monoclinic TiW6 (space group C2/m, No. 12), (110) facet, thickness t = 8.6 Å / DFT (LDA) (remark: doubtful: it includes the strain energy of another functional's geometry) / surface energy γ 4.1 J/m²
IrPd (space group P4/mmm) / DFT-PBE / bulk modulus 256 GPa
orthorhombic V2HfTa2C5 (space group Immm, No. 71) / PET-OMAD-S (machine-learned potential) / softest optical mode frequency at q = 0 (negative if unstable) 100.3 1/cm
orthorhombic MoReS4 (space group Pmmn, No. 59) / PBE+D3(BJ) / volume 17 Å3/atom
tetragonal PbSi2Ge3 (space group I-4m2, No. 119) / DFT (LDA) / calculated VBM–CBM gap 0.0 eV
tetragonal Hf2Pd (space group I4/mmm, No. 139), zirconium replacing hafnium, 5.56% Zr doping / DFT-r2SCAN (remark: doubtful) / mean density of states in a window of roughly ±0.4 eV centred on EF 0.624 states/eV per atom
ilmenite magnesium metatitanate / PET-OMat-S (machine-learned potential) / volume 11 Å3/atom; vs measured: volume = 10.25 Å³/atom (diffraction)
rhombohedral TiNbC2 (space group R-3m, No. 166), molybdenum replacing titanium, 1 out of 7 / PET-OMat-S (machine-learned potential) / energy of substitution 1.9 eV
hexagonal HCdOCl (space group P63mc, No. 186), (11-20) facet, thickness t = 7.3 Å / HSE06@PBE / conduction band minimum below the vacuum level 3.8 eV
TiMo (space group Cmmm), (100) surface, 11.1 Å film / DFT-PBE / avg. NN distance rNN 2.622 angstrom / distance between the top and bottom atomic planes of the slab 9.406 angstrom / min. internuclear distance 2.569 angstrom
r-boron nitride, freestanding sheet, 2 ML / TPSS / mh* (harmonic average over directions) 1.305 mₑ
hexagonal MoSSe (space group P-6m2, No. 187), antimony replacing selenium, 1 out of 8 / DFT-HSE06 (remark: doubtful) / total magnetization of the cell 0.000 μB / largest on-site spin moment 0.000 μB
stishovite (SiO2) (space group P42/mnm) / WC / calculated minimum direct energy gap 5.319 eV; vs measured: optical gap = 8.75 eV (single crystal, 290 K, optical absorption threshold)
SiGeC2 (space group Cm) / DFT-PBEsol / calculated density 4.669 g/cc / avg. NN distance rNN 1.904 angstrom / unit-cell edge length a 5.450 angstrom / b-axis length 9.436 angstrom / length of lattice vector c 5.175 angstrom / β (conventional cell) 90.00 °
trigonal HfNbAlC (space group P-3m1, No. 164) / PET-OMAD-S (machine-learned potential) (remark: without LO-TO splitting) / highest Γ-point phonon frequency 625 1/cm
cristobalite-like boron phosphate / HSE06@PBE / calculated maximum gap around the Fermi energy 9.570 eV / calculated electronic gap between occupied and empty levels 9.570 eV